formula & symmetry & system & observed & theory & remark & result \\
\hline
Zr2PdNi2 & - & (100) film, about 10 Å thick (on the ordered crystal's own axes), with Cu for the outermost Ni & - & DFT-PBEsol & - & mean distance to the nearest neighbour 2.531 Å; height between the outermost atoms 8.822 Å; distance from a replaced site to the nearest atom of the rest of the film 2.495 Å \\
Rh$_{2}$BaSb(11$\bar{2}$0) surface & No. 166 & film 4.5 angstroms in thickness & - & DFT-r2SCAN & - & work function 3.63 eV \\
Nb$_{2}$Hf$_{2}$CN$_{3}$ & No. 123 & neutral Nb vacancy (V$_\text{Nb}$), 32 atoms/cell & - & v2-sregTM & - & density of states within about 0.4 eV of the Fermi level 0.338 states/eV per atom \\
CuY$_{8}$Te$_{4}$Se$_{3}$ & No. 166 & Br on the Se site (Br$_\text{Se}$), 1 out of 6 & - & DFT-r2SCAN & - & density of states within about 0.4 eV of the Fermi level 0.452 states/eV per atom \\
AuPd(100) surface & No. 51 & film 11.7 angstroms in thickness & - & DFT-HSE06 & doubtful: the k-mesh, or the interpolation on it, may be too coarse & work function 5.33 eV \\
β-InSe & - & Re substitutional on Se, 25% Re substitution & - & MVS & doubtful & net spin moment of the cell 0.308 μB; largest spin moment on one atom 0.106 μB \\
Cd$_{3}$Mg$_{3}$S$_{4}$Te$_{2}$ & No. 156 & As on the Te site (As$_\text{Te}$) (next to 3 Cd and 1 Mg), 1 out of 8 & - & DFT-PBEsol & - & substitution energy 0.96 eV \\
ZrS & No. 129 & Mg on the Zr site (Mg$_\text{Zr}$), 1 out of 16 & - & DFT-PBEsol & doubtful & substitution energy 0.98 eV \\
HfZr5O6 & P-62m & - & - & SCAN & doubtful: it includes the strain energy of another functional's geometry & energy of formation -2.98 eV/atom \\
AgCu9 & C2/m & (100) surface, 4.0 Å film & - & DFT-HSE06 & - & calculated band gap 0.00 eV \\
EuMoO4Cl & C2/m & neutral Eu vacancy, 28-atom cell, from the pure elements & - & DFT-PBEsol & - & defect formation energy 10.70 eV \\
La$_{26}$As$_{13}$Te$_{11}$Br$_{2}$ & No. 1 & two widely spaced dopants & - & DFT (LDA) & - & density of states within about 0.4 eV of the Fermi level 0.487 states/eV per atom \\
GaZn$_{3}$O$_{4}$ & No. 121 & Al on the Ga site (Al$_\text{Ga}$), 1 out of 4 & - & DFT-r2SCAN & - & lattice constant a 4.588 Å; lattice constant c 9.147 Å; mean distance from the doped site to its 4 nearest neighbours 1.795 Å; change in volume per atom -0.762 % \\
rock salt TaC & - & - & a = 4.445 Å (X-ray diffraction) & DFT-r2SCAN & - & lattice constant a 4.462 Å \\
Ga$_{2}$CoTi$_{6}$ & No. 189 & - & - & PET-OMat-S (machine-learned potential) & - & elastic constant C44 66.28 GPa; Poisson's ratio (Hill average) 0.285 \\
Mo$_{2}$Nb$_{2}$Zr(001) surface & No. 63 & film 4.7 angstroms in thickness & - & r²SCAN+rVV10 & - & surface energy 2.53 J/m2 \\